Computed values

When Rh2CuSn (Fm-3m) is measured, the volume is 14.51 Å³/atom (diffraction). According to DFT (PBE), Heusler Rh2CuSn (Fm-3m) has a volume of 15.0 Å3/atom.
According to DFT (r2SCAN), a (011) slab of platinum silicide (PtSi₅₁) (P1, No. 1) has a surface energy γ of 1.57 J m⁻².
According to DFT (r2SCAN), CaZnAl₂ intermetallic (Cmcm, No. 63) has a magnetization M of 0.00 μB per atom.
According to r2SCAN+rVV10, YbRaSbH (P4/nmm, No. 129) has a magnetization M of 0.00 μB per atom.
At the hybrid DFT (HSE06) level, barium zinc oxide (Ba₂ZnO₃) (Immm, No. 71) shows a calculated energy band gap of 2.18 eV.
According to DFT (r2SCAN), Cu5Zn2Sc2S8 (Pm) has a theoretical density of 4.34 g cm⁻³, an energy relative to the most stable decomposition products of 23 meV per atom, a cohesive energy (E_coh) of 4.17 eV/atom and a N(EF) of 0.14 per eV per atom.
According to LDA, Hf3Si5 on Si, 1/3 Zn in plane 1, doped to 3 × 10²⁰ cm⁻³ has a work of separation W_sep of 2.52 J m⁻², a depth of the Fermi level in the slab's own bands of 0.00 eV, a log10 of the n-type specific contact resistivity of -9.25 Ω cm² and a log10 of the p-type specific contact resistivity of -8.86 Ω cm².
At the DFT (r2SCAN) level, the (021) surface of LaIrSi2 (Cmcm) shows a surface energy γ of 1.46 J m⁻².
At the r2SCAN level, GaSb with 40% AlSb, doped with 10^20.35 cm⁻³ Zn, grown at 695 °C with anion share 0.75 and 10^−4 bar of hydrogen, annealed at 350 °C shows a log10 of the hole concentration in cm⁻³ of 20.35, a base-10 logarithm of the equilibrium solubility in cm⁻³ of 20.73 and a supersaturation of the dopant of -0.275 eV.
At the hybrid DFT (HSE06) level, potassium zinc antimonide (KZnSb) (P6̄m2, No. 187) shows a calculated energy band gap of 1.24 eV.
As measured, RbAu5 (P6/mmm) has a volume of 21.30 Å³/atom (diffraction). At the DFT (r2SCAN) level, RbAu₅ intermetallic (P6/mmm, No. 191) shows a volume of 22.0 Å3/atom.
At the DFT (PBE) level, barium platinum germanide (BaPtGe) (P2₁3, No. 198) shows a formation energy per atom of -0.91 eV/atom.
At the r2SCAN+rVV10 level, LiAs₄O₆I (P6/mmm, No. 191) shows a theoretical density of 4.15 g cm⁻³ and a cohesive energy (E_coh) of 3.96 eV/atom.
According to DFT (r2SCAN), a (001) slab of Ba₂Sc₃Rh₉ intermetallic (Immm, No. 71) has a work function of 1.84 eV.
According to r2SCAN+rVV10, Be2C (Fm-3m) has a calculated energy band gap of 1.50 eV.
According to DFT (PBE), zirconium bismuth phosphide (Zr₂Bi₂P) (P3̄m1, No. 164) has a magnetization M of 0.00 μB per atom.